First-principles data

VNb5N6 (space group P-6m2), -1% biaxial strain in the (11-20) plane by PET-OMAD-S (machine-learned potential) → energy relative to the unstrained cell 3.661 meV/atom, mean in-plane stress, positive in tension -5.800 GPa
copper, [111] axis strained uniaxially by +2% by PW91 → volume 11.9 Å³/atom; vs experimental value: unstrained Cu (Fm-3m): volume = 11.81 Å³/atom (diffraction)
γ′-Fe4C (space group Pm-3m) by MACE-MPA-0 (machine-learned potential) → shear modulus (Hill average) 103.5 GPa, Young's modulus (Hill average) 270.3 GPa, elastic constant C11 404.4 GPa, elastic constant C12 144.8 GPa, elastic constant C44 88.95 GPa
lithium iron(III) oxide (space group No. 166) by MACE-MPA-0 (machine-learned potential) (remark: doubtful: the cell is unstable against strain in DFT) → elastic constant C44 38.06 GPa, Poisson's ratio (Hill average) 0.277, longitudinal speed of sound in a polycrystal 6.963 km/s, transverse speed of sound in a polycrystal 3.865 km/s, elastic Debye temperature 599.0 K; vs experimental value: LiFeO2 (alloy, Fm-3m): Debye temperature = 592 K (calorimetric, T³ term of low-temperature heat capacity)
3C-silicon carbide (space group No. 216), (111)-plane biaxial strain: +1.5% by GFN1-xTB (tight binding) → hole mass (harmonic mean over directions) 0.747 m_e, energy relative to the unstrained cell 7.590 meV/atom, mean in-plane stress, positive in tension 7.020 GPa; vs experimental value: unstrained SiC (3C, F-43m): hole mass = 0.45 m_e
Al$_{2}$PSb (space group No. 160) by PBE → volume 25.2 Å³/atom
TaC (space group R3m) by optB88-vdW → volume 13.1 Å³/atom; vs experimental value: TaC (Fm-3m): volume = 11.04 Å³/atom (diffraction)
cadmium selenide (space group No. 194) by PBEsol → density 6.996 g/cm³, mean distance to the nearest neighbour 2.832 Å, lattice constant a 3.993 Å, lattice constant c 6.580 Å, shortest distance from Cd to another atom 2.832 Å; vs experimental value: CdSe (wurtzite, P63mc): density = 5.6738 g/cm³ (298 K, X-ray density)
LiBaGaP$_{2}$ (space group No. 119), under uniaxial strain of +2% in the [001] direction, other dimensions fixed by HSE06@PBE → calculated band gap 1.26 eV
FeNi$_{2}$ (space group No. 63) by LDA (remark: doubtful: it includes the strain energy of another functional's geometry) → formation energy -0.01 eV/atom
tetragonal Cu2CeSiGe (space group I4mm), -0.8% (100) biaxial strain by PBEsol → energy relative to the unstrained cell 1.330 meV/atom, mean in-plane stress, positive in tension -1.986 GPa
RbNaTa$_{2}$O$_{6}$ (space group No. 123), in the unit cell of KNaTa$_{2}$O$_{6}$ by SevenNet-l3i5+D3(BJ) (machine-learned potential) → bulk modulus 204 GPa
CdHgSeTe (space group No. 160), (0001)-plane biaxial strain: +2% by Stillinger-Weber (force field) (remark: without LO-TO splitting) → highest zone-center phonon frequency 235 cm-1
W3SnSe3Te5 (space group Pm) by r2SCAN+D3(BJ) → density 8.556 g/cm³, mean distance to the nearest neighbour 2.683 Å, lattice constant a 6.140 Å, lattice constant b 3.456 Å, lattice constant c 14.14 Å, β of the conventional cell 91.88 °
thortveitite-type In2Ge2O7 (space group C2/m), +1.6% uniaxial strain along [100], other dimensions held by PET-OMat-S (machine-learned potential) → energy relative to the unstrained cell 2.100 meV/atom, uniaxial stress, positive in tension 3.070 GPa
NaAuHg (space group No. 187) by r2SCAN → volume 22.2 Å³/atom